{"formula": "sphalerite-type cadmium(II) selenide", "xc": "DFT-PBEsol", "isotropic average of the lattice thermal conductivity tensor at room temperature [W/m-K]": 9.191, "directionally averaged lattice thermal conductivity at room temperature without isotope scattering [W/m-K]": 9.533, "observed": "CdSe (P63mc): thermal conductivity 9 W/(m K) (295 K)"}
{"formula": "AgAlSe2 (silver aluminium diselenide)", "sg": "P-4m2, No. 115", "xc": "DFT (r2SCAN)", "remark": "doubtful: two programs disagree under PBEsol", "isotropic average of the lattice thermal conductivity tensor at room temperature [W/m-K]": 1.677, "κ_L (⊥ c, 300 K) [W/m-K]": 2.022, "directionally averaged lattice thermal conductivity at room temperature without isotope scattering [W/m-K]": 1.686}
{"formula": "HfSn3O8", "sg": "Cmmm, No. 65", "xc": "PET-OMAD-S (machine-learned potential)", "isotropic average of the lattice thermal conductivity tensor at room temperature [W/m-K]": 23.42, "directionally averaged lattice thermal conductivity at room temperature without isotope scattering [W/m-K]": 24.08}
{"formula": "wurtzite zinc monosulfide", "sg": "P63mc, No. 186", "case": "uniaxial strain ∥ [11-20]: -0.8%", "xc": "DFT (r2SCAN)", "isotropic average of the lattice thermal conductivity tensor at room temperature [W/m-K]": 37.22, "κ_L (⊥ c, 300 K) [W/m-K]": 36.99, "c-axis lattice thermal conductivity at room temperature [W/m-K]": 37.68, "directionally averaged lattice thermal conductivity at room temperature without isotope scattering [W/m-K]": 41.50, "observed": "unstrained ZnS (cubic, F-43m): thermal conductivity 0.27 W/(cm K), or 27 W/(m K) (300 K); unstrained ZnS (phase not stated): thermal conductivity 0.26 W/(cm K), or 26 W/(m K) (300 K); unstrained ZnS (wurtzite, P63mc): thermal conductivity 27 W/(m K) (in the basal plane)"}
{"formula": "GaIn4As2P3", "sg": "R3m, No. 160", "xc": "DFT-PBEsol", "remark": "doubtful", "isotropic average of the lattice thermal conductivity tensor at room temperature [W/m-K]": 15.40, "c-axis lattice thermal conductivity at room temperature [W/m-K]": 11.42, "directionally averaged lattice thermal conductivity at room temperature without isotope scattering [W/m-K]": 15.47}
{"formula": "GaIn2P2Sb", "sg": "I-4m2, No. 119", "case": "at 2 GPa", "xc": "PET-OMat-S (machine-learned potential)", "isotropic average of the lattice thermal conductivity tensor at room temperature [W/m-K]": 8.353, "κ_L (⊥ c, 300 K) [W/m-K]": 10.08, "directionally averaged lattice thermal conductivity at room temperature without isotope scattering [W/m-K]": 8.423}
{"formula": "PtSeO4", "sg": "I-4, No. 82", "xc": "DFT-PBEsol", "remark": "doubtful: two programs disagree under PBEsol", "isotropic average of the lattice thermal conductivity tensor at room temperature [W/m-K]": 8.761, "κ_L (⊥ c, 300 K) [W/m-K]": 11.62, "c-axis lattice thermal conductivity at room temperature [W/m-K]": 3.052, "directionally averaged lattice thermal conductivity at room temperature without isotope scattering [W/m-K]": 8.799}
{"formula": "wurtzite magnesium telluride", "xc": "PET-OMat-S+D3(BJ) (machine-learned potential)", "isotropic average of the lattice thermal conductivity tensor at room temperature [W/m-K]": 7.844, "κ_L (⊥ c, 300 K) [W/m-K]": 7.285, "c-axis lattice thermal conductivity at room temperature [W/m-K]": 8.961, "directionally averaged lattice thermal conductivity at room temperature without isotope scattering [W/m-K]": 8.083}
{"formula": "CdZn3Se4", "sg": "P-43m, No. 215", "xc": "DFT-PBEsol", "isotropic average of the lattice thermal conductivity tensor at room temperature [W/m-K]": 8.008, "directionally averaged lattice thermal conductivity at room temperature without isotope scattering [W/m-K]": 8.209}
{"formula": "ZnHg2CdTe4", "sg": "R3m, No. 160", "xc": "DFT (r2SCAN)", "remark": "doubtful", "isotropic average of the lattice thermal conductivity tensor at room temperature [W/m-K]": 1.147, "c-axis lattice thermal conductivity at room temperature [W/m-K]": 0.817, "directionally averaged lattice thermal conductivity at room temperature without isotope scattering [W/m-K]": 1.155}
{"formula": "θ-Al2O3", "sg": "C2/m", "case": "+1.6% uniaxial strain along [100]", "xc": "PET-OMAD-S (machine-learned potential)", "isotropic average of the lattice thermal conductivity tensor at room temperature [W/m-K]": 34.44, "directionally averaged lattice thermal conductivity at room temperature without isotope scattering [W/m-K]": 34.50, "observed": "unstrained Al2O3 (sapphire (α), R-3c): thermal conductivity 30 W/(m K) (300 K)"}
{"formula": "zinc blende ZnSe", "sg": "F-43m, No. 216", "case": "uniaxial strain ∥ [111]: -3%", "xc": "DFT (r2SCAN)", "isotropic average of the lattice thermal conductivity tensor at room temperature [W/m-K]": 20.83, "κ_L (⊥ c, 300 K) [W/m-K]": 19.97, "c-axis lattice thermal conductivity at room temperature [W/m-K]": 22.54, "directionally averaged lattice thermal conductivity at room temperature without isotope scattering [W/m-K]": 22.04, "observed": "unstrained ZnSe (F-43m): thermal conductivity 18 W/(m K) (polycrystal, CVD); unstrained ZnSe (sphalerite, F-43m): thermal conductivity 19 W/(m K)"}